CaY8MgSi6O26 (P3) by r2SCAN → volume 12.0 Å³/atom
CaRuAl2 (Cmcm) by r2SCAN → volume 20.0 Å³/atom
LiLuMg6 (P-43m) by r2SCAN → volume 23.3 Å³/atom
In (Cmcm) by r2SCAN+rVV10 → volume 26.4 Å³/atom; vs lab value: In (I4/mmm): volume 26.14 Å³/atom (diffraction)